DFT results

With DFT-r2SCAN, we obtain for AlCu4Zn (P-1, #2) a volume of 12.3 Å^3/atom.

Calculations on Ag3Ti5 (P4/mmm, #123) with DFT-PBEsol yield a volume of 16.6 Å^3/atom.

With r2SCAN+D3(BJ), we obtain for C8H5IN2O6 (P-1, #2) a volume of 11.7 Å^3/atom.

Calculations on Ti12Cu3Ni (I4/mmm) with r2SCAN+rVV10 yield a volume of 15.4 Å^3/atom.

Calculations on Ge6S2Se3Te (P1, #1) (ε_biax = -3% in the (001) plane) with SevenNet-l3i5 (machine-learned potential) yield a volume of 23.9 Å^3/atom.

With EAM (force field), we obtain for Co6Mo7 (R-3m, #166) a volume of 14.1 Å^3/atom.

Calculations on P4SSc5 (I4/mmm, #139) (under 9 GPa pressure) with DFT-PBEsol yield a volume of 16.6 Å^3/atom.

Calculations on N2Sr3 (P-3m1, #164) with SOGGA yield a volume of 24.2 Å^3/atom.

Calculations on Ti8Co3Ag (P4/mmm) with DFT (LDA) (remark: doubtful) yield a volume of 14.0 Å^3/atom.

Calculations on ordered VZr0.5Ti0.5Si2 (Pm, #6) with DFT-PBEsol yield a volume of 14.5 Å^3/atom.

Calculations on C2HfSi (Pmm2, #25) with DFT-r2SCAN yield a volume of 12.4 Å^3/atom.

Calculations on fluorite-type O2Pb with DFT-r2SCAN yield a volume of 12.6 Å^3/atom. In experiments on O2Pb (P42/mnm), the volume is 13.88 Å³/atom (diffraction).

Calculations on AlLaNi (P-62m, #189) (ε_biax = +2.4% in the (0001) plane) with DFT-r2SCAN yield a volume of 20.4 Å^3/atom.

With PET-MAD-S 1.6 (machine-learned potential), we obtain for Cd3ZnS4 (R-3m) a volume of 19.2 Å^3/atom.

Calculations on F2Fr3H (P-3m1, #164) with DFT-PBEsol yield a volume of 29.5 Å^3/atom.

With CHGNet 0.3.0+D3(BJ) (machine-learned potential), we obtain for N2O8SrTi (C2/c, #15) (ε_biax = -2.4% in the (100) plane) a volume of 11.1 Å^3/atom.

Calculations on Ni4InSn2Sb (I4/mmm) with DFT-PBEsol yield a volume of 17.4 Å^3/atom.

Calculations on CoNb15 (Cmmm, #65) ([010] axis strained uniaxially by -0.8%) with DFT-PBEsol yield a volume of 17.0 Å^3/atom.

Calculations on CuPtScTl (F-43m, #216) with DFT-r2SCAN yield a volume of 17.4 Å^3/atom.

With DFT-r2SCAN, we obtain for ordered Cs0.5Rb0.5Ag3Te2 (C2/m, #12) ([001] axis strained uniaxially by +0.8%) a volume of 38.0 Å^3/atom.

With DFT-PBEsol, we obtain for ordered In0.625Ga0.375As (Pmm2, #25) (Pmm2 ordered phase, 54% dissimilar pairs) a volume of 26.1 Å^3/atom.

With PBEsol+D3, we obtain for ordered GaP0.5As0.5 (P3m1, #156) a volume of 21.4 Å^3/atom.

With MACE-MPA-0 (machine-learned potential), we obtain for GaNbO4 (C2/m, #12) (ε_biax = +1.5% in the (001) plane) a volume of 13.3 Å^3/atom. When unstrained GaNbO4 (C2) is measured, the volume is 12.59 Å³/atom (diffraction).

With rVV10, we obtain for BiTeY (P4/nmm, #129) a volume of 30.7 Å^3/atom.